CuSn5 intermetallic [Cmmm, No. 65] was studied in GGA-PBEsol, where its volume equals 24 Å³ per atom.

Within r²SCAN, Li2CdGeSe2Te2 [Fmm2, No. 42] (biaxially strained by -1% in the (010) plane) is found to have a calculated band gap of 0.9 eV.

the magnesium zinc selenide MgZn3Se4 [P-43m, No. 215] was studied in DFT-LDA, where its elastic constant C44 equals 35.04 GPa, its Poisson's ratio (Hill average) equals 0.328, its longitudinal speed of sound in a polycrystal equals 4.478 km/s, its transverse speed of sound in a polycrystal equals 2.267 km/s and its elastic Debye temperature equals 268.1 K.

Within SOGGA11, the nickel mercury antimonide Ni4HgSb [C2/m, No. 12] is found to have a volume of 15 Å³ per atom.

Within rSCAN, Mn2CoGa intermetallic [F-43m, No. 216] (biaxially strained by +2.4% in the (001) plane) is found to have a volume of 13 Å³ per atom.

In experiments on MgSiP2 (I-42d), the volume is 20.65 Å³/atom (diffraction). MgSiP2 [Cm] was studied in BEEF-vdW, where its volume equals 21 Å³ per atom.

KTlInTaSe4 [I222, No. 23] was studied in DFT-LDA, where its mean electron effective mass equals 0.91 electron masses.

RbLi2SbBr6 [R-3, No. 148] (biaxially strained by +1.6% in the (0001) plane) was studied in HSE, where its strain normal to the (0001) plane equals -1.075 %.